How well do first-principles methods describe paramontroseite VO2?

Volume. Calculations give 10.74 Å³/atom with r2SCAN+U, 11.01 Å³/atom with BEEF-vdW, 10.65 Å³/atom with HISS, 10.31 Å³/atom with r2SCAN+rVV10, 10.63 Å³/atom with HSE12s, 10.9 Å³/atom with DFT-PBE, 11.37 Å³/atom with SevenNet-l3i5 (machine-learned potential), 10.55 Å³/atom with DFT (r2SCAN), 10.67 Å³/atom with hybrid DFT (HSE06), 10.78 Å³/atom with optPBE-vdW and 10.42 Å³/atom with DFT-PBEsol. Experiment gives 11.21 Å³/atom (diffraction).

Density. Calculations give 4.3 g/cm³ with hybrid DFT (HSE06), 4.21 g/cm³ with DFT-PBE, 4.353 g/cm³ with DFT (r2SCAN) and 4.27 g/cm³ with r2SCAN+U. Experiment gives 4 g/cm³ (paramontroseite, orthorhombic).